First-principles data

DFT (r2SCAN) gives zinc tin nitride (Pm) a ΔH_f of 0.0 eV/atom.

DFT (r2SCAN) predicts that Al2AsP (R-3m) (+2% biaxial strain parallel to (0001), zero out-of-plane strain) has a DOS near E_F (about ±0.2 eV) of 0.331 states/eV per atom and an average electron speed at the Fermi level of 6.599 10⁵ m/s.

DFT (r2SCAN) predicts that NbO4Sb (P-1) (in the AsNbO4 lattice) has a low-frequency dielectric constant of 28.

DFT-PBE predicts that ScBN2 (P3m1) (at 5 GPa) has a cell volume per atom of 10 Å^3/atom.

DFT-PBE gives Cd5HgTe6 (C2/m) a ΔH_f of -0.2 eV/atom.

HSE06@PBE predicts that As3O14PSi2 (P1) ((001) plane strained biaxially by -2%) has a calculated min. direct gap of 4.922 eV.

DFT-PBEsol predicts that Al2CoCu (P4/mmm) has a DOS near E_F (about ±0.2 eV) of 0.489 states/eV per atom, an average electron speed at the Fermi level of 4.447 10⁵ m/s, a polycrystalline shear modulus in the Voigt-Reuss-Hill approximation of 78.26 GPa, a Hill-averaged Young's modulus of 201.7 GPa, an elastic stiffness c11 of 233.4 GPa and an elastic stiffness c12 of 120.9 GPa.

PET-OMAD-S (machine-learned potential) gives Ge4NiRu (R-3m) ((10-10) plane strained biaxially by +1%) a cell volume per atom of 16 Å^3/atom.

r2SCAN+D3(BJ) predicts that an isolated sheet of Cd2Cl6Zn (+1.2% equibiaxial in-plane strain) has an IP of 8.2 eV.

DFT-PBE predicts that VFe2Rh (R-3m) has a ΔH_f of -0.1 eV/atom.

PW91 predicts that PbS2Sn (Pmm2) has a cell volume per atom of 26 Å^3/atom.

vdW-DF gives cubic trisilicon tetranitride a ΔE (vs. P63/m phase) of 166.0 meV/atom.

r2SCAN+D3(BJ) gives vanadium oxymonochloride (Pmmn) a cell volume per atom of 16 Å^3/atom. Experimentally, VOCl (Pmmn) has a volume of 16.44 Å³/atom (diffraction).

PET-OMat-S (machine-learned potential) gives C2Co3In2Ni3 (P-4m2) a polycrystalline shear modulus in the Voigt-Reuss-Hill approximation of 65.55 GPa, a Hill-averaged Young's modulus of 177.0 GPa, an elastic stiffness c11 of 322.4 GPa, an elastic stiffness c12 of 137.1 GPa, an elastic stiffness c13 of 133.4 GPa and an elastic stiffness c33 of 322.8 GPa.

HSE06@PBE gives O4SiSn (F222) a calculated min. direct gap of 4.247 eV.

DFT-PBEsol gives AlGa2Sb3 (I-4m2) an elastic stiffness c13 of 38.18 GPa, an elastic stiffness c33 of 81.09 GPa, an elastic stiffness c44 of 38.52 GPa, a ν (Hill average) of 0.256, an empirically estimated Vickers hardness of 4.617 GPa and an isotropic aggregate V_P of 4.268 km/s.

DFT-PBEsol gives Ge3Hf3N8 (P-6) a conduction-band effective mass of 0.33 m_e.

LDA (VWN) predicts that AlCMn3 (Pm-3m) (treated as non-magnetic) (remark: doubtful: it includes the strain energy of another functional's geometry) has a total energy relative to the ferromagnetically initialized calculation of 68.19 meV per Mn atom.

DFT-PBEsol predicts that N4V3Zr (Pm-3m) (in the Hf3ZrN4 lattice) has an elastic stiffness c44 of 89.25 GPa, a maximum spin magnetic moment on a single atom of 1.255 Bohr magnetons, a ν (Hill average) of 0.156, an isotropic aggregate V_P of 5.778 km/s, a transverse elastic wave velocity in the polycrystal of 3.688 km/s and a Θ_D (elastic) of 534.6 K.

vdW-DF-cx predicts that WC-type hafnium(III) nitride (remark: doubtful) has an average electron speed at the Fermi level of 3.253 10⁵ m/s.

DFT (r2SCAN) gives Ba2CrGaO5 (Imma) a total magnetic moment per atom of 0.0 μ_B/atom.

DFT-PBE predicts that chalcopyrite CuAlS2 (I-42d) has a cell volume per atom of 19 Å^3/atom. Measurements on it find a volume of 18.38 Å³/atom (diffraction).

PBEsol+U predicts that BST 50/50 (P4/mmm) (external pressure of 1.5 GPa) has a calculated min. direct gap of 2.215 eV. Experiment gives BaSrTi2O6 (alloy, Pm-3m) a smallest direct gap of 3.96 eV (film, optical transmittance).

AM05 predicts that an isolated sheet of HfSe2Te2Ti (in the HfZrSe2Te2 lattice) (remark: doubtful) has a DOS near E_F (about ±0.2 eV) of 0.244 states/eV per atom.

HSEsol gives Hf3TiO8 (P-4m2) a calculated min. direct gap of 3.784 eV.

PBE+D3(BJ) predicts that indium(II) selenide (R3m) (remark: without LO-TO splitting) has an ω_max(Γ) of 224 cm^-1. Experiment gives it a highest zone-centre phonon of 227 cm⁻¹ (gamma (layered), Raman).

MACE-MPA-0 (machine-learned potential) gives elemental iron (Fm-3m) a cell volume per atom of 10 Å^3/atom. As measured, it has a volume of 11.58 Å³/atom (diffraction).

DFT (r2SCAN) gives Al2BaO6Ti (P4/mmm) (in the BaAl2HfO6 lattice) an average nearest-neighbor distance of 1.987 Å and an average Ti-site bond length (12 nearest neighbors) of 2.502 Å.

DFT (r2SCAN) predicts that cubic perovskite monostrontium ruthenate has a total magnetic moment per atom of 0.5 μ_B/atom. In the lab, SrRuO3 (orthorhombic) shows a saturation moment per atom of 0.28 μB (low temperature).

WC predicts that MnFePtNi (Pmmm) has a total magnetic moment per atom of 1.8 μ_B/atom.

GW (G0W0@PBE) predicts that MoTe4W (P-6m2) ((0001) plane strained biaxially by +0.8%) has a calculated band-gap energy of 1.0 eV.

DFT (r2SCAN) predicts that N2P2Si3 (P2_1/m) (in the Ge3N2P2 lattice) has a calculated band-gap energy of 0.3 eV.